Computed values

Crystal & Symmetry & Case & Theory & Remark & Result & experimental value \\
\hline
NaAuSe & F-43m & - & PET-OMAD-S+D3(BJ) (machine-learned potential) & - & Hill shear modulus 20.49 GPa; Hill-averaged Young's modulus 55.00 GPa; single-crystal elastic constant C11 79.12 GPa; single-crystal elastic constant C12 47.34 GPa; single-crystal elastic constant C44 24.30 GPa; Hill-averaged Poisson ratio 0.342 & - \\
In$_3$AlP$_3$Sb & Pmm2 & +2% biaxial strain in the (100) plane & revTPSS & - & strain-induced change in total energy 7.168 meV per atom; mean in-plane normal stress in the tension-positive convention 2.293 GPa & - \\
BaO & P63/mmc & at 6 GPa & GGA-PBEsol & without LO-TO splitting & highest optical phonon frequency at Γ 307 cm^-1 & BaO (Fm-3m) at ambient pressure: highest zone-centre phonon 146 cm⁻¹ (infrared TO mode) \\
In$_4$AlSb$_5$ & I-4 & - & HSE06 & doubtful: it includes the strain energy of another functional's geometry & enthalpy of formation -0.24 eV per atom & - \\
PdNi5 & P-6m2 & - & GGA-PBEsol & - & lowest optical phonon frequency at Γ (imaginary shown as negative) 60.69 cm^-1 & - \\
ZrTi$_2$RuN$_4$ & R3m & - & PET-OMAD-S (machine-learned potential) & without LO-TO splitting & highest optical phonon frequency at Γ 633 cm^-1 & - \\
Pb3Si5 & I-42m & - & r²SCAN & - & density of electronic states g(E) within roughly 0.2 eV on either side of the Fermi level 0.017 states/eV per atom & - \\
Sr$_2$AgAl & Amm2 & - & LDA & - & density of electronic states g(E) within roughly 0.2 eV on either side of the Fermi level 0.864 states/eV per atom; mean Fermi velocity ⟨v$_F$⟩ 3.678 10⁵ m/s & - \\
Ga$_3$AlPBi$_2$As & Pmm2 & - & PET-MAD-S 1.6 (machine-learned potential) & - & average volume per atom 26.5 Å3/atom & - \\
YAgSSe & Cmm2 & +1.5% uniaxial strain along [010] & r2SCAN+D3(BJ)-ATM & - & strain-induced change in total energy 1.451 meV per atom; uniaxial stress σ (positive in tension) 1.349 GPa & - \\
lithium niobite (LiNbO$_2$) & - & - & HISS & - & average volume per atom 9.4 Å3/atom & volume 9.66 Å³/atom (diffraction) \\
CsK$_2$Br$_3$ & I4/mmm & - & DD-r2SCANH & - & computed energy band gap 7.46 eV & - \\
Sc$_3$InGaN$_5$ & Imm2 & - & r2SCAN+SOC & doubtful & m$_h$* (harmonic average over directions) 0.468 m₀ & - \\
NaMoTl$_2$F$_6$ & Fm-3m & +1% biaxial strain in the (111) plane & HSE06 & - & largest local spin magnetic moment μ$_{spin}$ 1.991 μ_B; strain-induced change in total energy 0.650 meV per atom; mean in-plane normal stress in the tension-positive convention 0.607 GPa & - \\
Mg3Cu6Al2Ga & C2/m & - & r²SCAN & - & longitudinal wave velocity of the polycrystalline aggregate 5.390 km/s; polycrystalline shear wave velocity 2.933 km/s; θ$_D$ from the mean sound velocity 405.8 K & - \\
Ca$_2$RuGaN & P4/mmm & - & PET-OMat-S (machine-learned potential) & without LO-TO splitting & highest optical phonon frequency at Γ 668 cm^-1 & - \\
Ti$_2$Pd$_3$ & C2/m & - & LDA & doubtful: it includes the strain energy of another functional's geometry & enthalpy of formation -0.59 eV per atom & - \\
Ti$_3$Pt$_3$Ge$_2$Sn & I-4m2 & - & r²SCAN & - & m$_h$* (harmonic average over directions) 0.637 m₀ & - \\
Ga4AsSb3 & P-4m2 & - & GGA-PBEsol & - & bulk elastic modulus 54 GPa & - \\
VTaGe$_4$ & C2/m & at 5 GPa & HSE06 & - & average volume per atom 14.7 Å3/atom & - \\
CsAlSbH & R3m & - & PET-MAD-S 1.6 (machine-learned potential) & - & average volume per atom 29.4 Å3/atom & - \\
Hg$_2$Zn$_3$S$_2$Te$_3$ & R3m & - & PET-OMat-S (machine-learned potential) & - & average volume per atom 28.4 Å3/atom & - \\
Ag4CuAl5 & P4/mmm & on the lattice of Ru4CuAl5 & GGA-PBEsol & - & computed energy band gap 0.00 eV & - \\
Ca3Hf2PbO9 & P-3m1 & - & GGA-PBEsol & - & lowest optical phonon frequency at Γ (imaginary shown as negative) -215.6 cm^-1; mean electronic dielectric constant ε$_∞$ 4.553; direction-averaged n(0) 2.134; optical anisotropy Δn (n$_e$ − n$_o$) 0.008 & - \\
HfNb$_2$Ru$_3$N$_6$ & P312 & - & r2SCAN-L & - & density of electronic states g(E) within roughly 0.4 eV on either side of the Fermi level 0.498 states/eV per atom & - \\
Be$_4$Se$_3$O & Amm2 & - & r2SCAN-L & - & computed energy band gap 1.34 eV & - \\
Ag$_2$O & Pnma & - & LDA & - & density of electronic states g(E) within roughly 0.4 eV on either side of the Fermi level 0.253 states/eV per atom & - \\
CsScS$_2$O$_8$ & P-3m1 & - & r²SCAN & without LO-TO splitting & highest optical phonon frequency at Γ 1289 cm^-1 & - \\
Na$_2$TiCrSe$_4$ & P2/m & - & HSE06 & - & largest local spin magnetic moment μ$_{spin}$ 3.204 μ_B & - \\
ScZr$_2$Zn$_6$ & P6/mmm & - & PET-OMat-S (machine-learned potential) & - & enthalpy of formation -0.32 eV per atom & - \\
GaAlN2 & Pmc21 & -3% biaxial strain in the (001) plane, other dimensions held & HSE06 & - & computed energy band gap 4.81 eV & - \\
Li2TlSb & Fm-3m & - & GGA-PBEsol & - & enthalpy of formation -0.44 eV per atom & - \\